table salt by HSE06 hybrid DFT => calculated VBM–CBM gap 6.46 eV; vs measured: band gap = 8.75 eV (at an uncertain temperature)
germanium (110), hydrogen-terminated film, 18.3 Å thick by SCAN => E_vac − E_CBM 4.04 eV
orthorhombic InSc2YN4 in No. 47, C_N defect (next to 2 In, 2 Sc and 2 Y), site fraction 1/16 by DFT (PBE) (remark: doubtful: the moment doesn't fit the electron count, so bands are partly filled on this k-mesh) => total spin magnetic moment of the cell 0.625 μB, largest local spin magnetic moment μ_spin 0.244 μB
monoclinic SnGeS2Se2 in No. 6 by PBE+D3(BJ) => B_0 38 GPa